Computed values

| compound | symmetry | system | experiment | theory | remark | result |
|---|---|---|---|---|---|---|
| orthorhombic Sc3GaAl2N6 | Amm2 | -2.4% equibiaxial strain in (100) | - | PBEsol | - | volume per atom 11.4 Å³/atom |
| gamma-TiAl | P4/mmm | +2.4% biaxial strain in the (100) plane | - | MEAM (force field) | - | volume per atom 17.0 Å³/atom |
| trigonal ordered PbSe0.5Te0.5 | P3m1 | - | PbSe0.5Te0.5 (alloy, Fm-3m): band gap 0.3 eV (300 K, optical gap) | LAK | - | calculated min. direct gap 1.702 eV |
| Sc3C2F | P-3m1 | - | - | TASK | doubtful | hole effective mass mh* harmonically averaged over directions 0.956 m0 |